[DFT-r2SCAN] ZrGeO4 (Cmmm): hole mass (harmonic mean over directions) = 1.695 m_e
[PET-OMat-S (machine-learned potential)] AsNbSe4, 2D sheet: formation energy = -0.32 eV per atom
[DFT (LDA)] Bi3Se2S (P-3m1, #164): volume = 26.2 Å³ per atom
[DFT-PBEsol] AlInSc3N5 (Cm, #8), +2.4% biaxial strain in the (100) plane: theoretical smallest direct gap = 1.273 eV
[DFT-PBE] Fe3MnLa4Si4 (P-4m2, #115): net magnetic moment = 0.21 μB per atom
[WC] Al4CuRu (P4/mmm, #123) (remark: doubtful: it includes the strain energy of another functional's geometry): formation energy = -0.28 eV per atom
[DFT-r2SCAN] RbTe2O6 (Fd-3m, #227): volume = 15.6 Å³ per atom
[DFT-PBEsol] ZrB12 (Fm-3m): formation energy = -0.23 eV per atom
[DFT-PBEsol] Tl2InI3 (Cmmm), at 1.5 GPa: lattice constant a = 5.724 Å, lattice constant b = 17.18 Å, lattice constant c = 4.048 Å, density = 7.543 g/cm³, mean distance to the nearest neighbour = 3.501 Å, shortest distance from I to its first shell of neighbours = 3.497 Å
[DFT-PBE] K3S2O (P3, #143), +0.8% biaxial strain in the (0001) plane: mean electron effective mass = 0.47 electron masses
[CHGNet 0.3.0 (machine-learned potential)] AlIr (Pm-3m, #221), on the lattice of NiAl: shear modulus (Hill average) = 128.7 GPa, Young's modulus (Hill average) = 354.4 GPa, elastic constant C11 = 588.9 GPa, elastic constant C12 = 422.6 GPa, elastic constant C44 = 172.5 GPa, Poisson's ratio (Hill average) = 0.376
[DFT-r2SCAN] ordered InP0.5As0.5 (P3m1, #156): theoretical band gap = 0.53 eV
[DFT-HSE06] cubic TiSrO3 (Pm-3m, #221), +1.5% uniaxial strain along [111], other dimensions held: theoretical smallest direct gap = 3.699 eV [lab value: unstrained TiSrO3 (cubic perovskite, Pm-3m): smallest direct gap 3.75 eV]
[DFT-PBEsol] WSn3Pb3O12 (R3, #146): lowest optical phonon at the zone centre (negative if imaginary) = 52.56 cm⁻¹
[MEAM (force field)] Fe2CoNi (P4/mmm) (remark: doubtful: the cell is unstable against strain in DFT): shear modulus (Hill average) = 57.43 GPa, Young's modulus (Hill average) = 157.0 GPa, elastic constant C11 = 211.6 GPa, elastic constant C12 = 191.8 GPa, elastic constant C13 = 183.5 GPa, elastic constant C33 = 226.2 GPa
[DFT-PBEsol] PbV3O8 (Cmmm): density of states within about 0.4 eV of the Fermi level = 0.431 states/eV per atom, spin polarisation near the Fermi level = 55.45 %, largest spin moment on one atom = 0.636 μB
[revPBE] ordered Mg0.5Zn0.5O (R-3m, #166), -2.4% biaxial strain in the (0001) plane, other dimensions held: energy relative to the unstrained cell = 14.33 meV/atom, mean in-plane stress, positive in tension = -9.910 GPa
[EAM (force field)] TiTaW6 (Pmmm), -0.8% biaxial strain in the (001) plane: energy relative to the unstrained cell = 2.818 meV/atom, mean in-plane stress, positive in tension = -3.480 GPa
[DFT-PBEsol] MnP-type PdSi (Pnma): volume = 14.5 Å³ per atom [lab value: volume 14.51 Å³/atom (diffraction)]
[MACE-MPA-0 (machine-learned potential)] MoTiSr2S6 (I4/m, #87): shear modulus (Hill average) = 27.10 GPa, Young's modulus (Hill average) = 72.23 GPa, elastic constant C11 = 108.3 GPa, elastic constant C12 = 58.35 GPa, elastic constant C13 = 57.00 GPa, elastic constant C33 = 89.89 GPa
[MACE-MPA-0 (machine-learned potential)] Cu3PTe4 (I-42m, #121), +1% biaxial strain in the (100) plane: energy relative to the unstrained cell = 0.910 meV/atom, mean in-plane stress, positive in tension = 0.551 GPa
[TPSS] ordered Sn0.1Si0.4Ge0.5 (R3m, #160) (remark: doubtful: it includes the strain energy of another functional's geometry): formation energy = 0.08 eV per atom
[SevenNet-l3i5 (machine-learned potential)] SrCdAsF (P4/nmm): elastic constant C44 = 18.32 GPa
[DFT-PBE] HgLa4ZnSe8 (I-4, #82): formation energy = -1.50 eV per atom